Calculations on CdSn3TeSSe2 (Amm2, #38) with r²SCAN yield a volume per atom of 28.0 Å³ per atom.
Calculations on CrB-type niobium monoboride (Cmcm, #63) (under biaxial strain of +3% in the (010) plane) with HSE06 yield a volume per atom of 11.8 Å³ per atom. Experimentally, unstrained NbB (Cmcm) has a volume of 11.39 Å³/atom (diffraction).
With r²SCAN, we obtain for Zr4C2SbS (P-6m2, #187) a volume per atom of 16.8 Å³ per atom.
With PBEsol, we obtain for AgInSn (R-3m, #166) a volume per atom of 23.9 Å³ per atom.
With PET-MAD-S 1.6 (machine-learned potential), we obtain for Sr2SnSiGe (Pm, #6) a volume per atom of 27.7 Å³ per atom.
With MACE-MPA-0+D3(BJ) (machine-learned potential), we obtain for Ga3NP2 (Imm2, #44) (under biaxial strain of +1.6% in the (001) plane) a volume per atom of 17.1 Å³ per atom.
Calculations on In2Ga2AlP5 (Imm2, #44) with r2SCANh yield a volume per atom of 22.2 Å³ per atom.
With r2SCAN+D3(BJ), we obtain for Ta2S5 (C2/c, #15) a volume per atom of 21.0 Å³ per atom.
With PBEsol, we obtain for Hf3Au6Zn2Ga (Immm, #71) a volume per atom of 17.3 Å³ per atom.
Calculations on BaSrZn2SiAl (P3m1, #156) with PET-MAD-S 1.6 (machine-learned potential) yield a volume per atom of 26.5 Å³ per atom.
Calculations on kesterite Cu2ZnSnSe4 (I-4) with PBEsol yield a volume per atom of 22.6 Å³ per atom. When Cu2ZnSnSe4 (I-42m) is measured, the volume is 22.93 Å³/atom (diffraction).
Calculations on Ba2Au2Ag2SnGe3 (C2, #5) with HISS+SOC yield a volume per atom of 23.6 Å³ per atom.
Calculations on ordered Al0.5In0.5O (I4mm, #107) with PBEsol yield a volume per atom of 15.0 Å³ per atom.
With PET-OMat-S+D3(BJ) (machine-learned potential), we obtain for Cu2Ga2Se3S (C2, #5) (P = 4 GPa) a volume per atom of 19.8 Å³ per atom.
With r²SCAN, we obtain for AgCu8 (I4/mmm, #139) (under biaxial strain of +2.4% in the (001) plane) a volume per atom of 12.2 Å³ per atom.
Calculations on ZnCdGa4O8 (F-43m, #216) with GFN1-xTB (tight binding) yield a volume per atom of 11.9 Å³ per atom.